Computed values

Calculations on Hf2TiS6 (space group P-3m1, #164) (ε_biax = -1% in the (0001) plane) with rVV10 yield a cell volume per atom of 21.4 A^3/atom. Calculations on Si2GeSn (space group R3m, #160) (P = 4 GPa) with WC yield a cell volume per atom of 22.8 A^3/atom. With LAK, we obtain for ZnTlAsSe (space group R3m) a cell volume per atom of 28.3 A^3/atom. With LDA, we obtain for potassium tetrachloroplatinate (space group P4/mmm, #123) a cell volume per atom of 25.9 A^3/atom. Measurements on it find a volume of 29.23 Å³/atom (diffraction).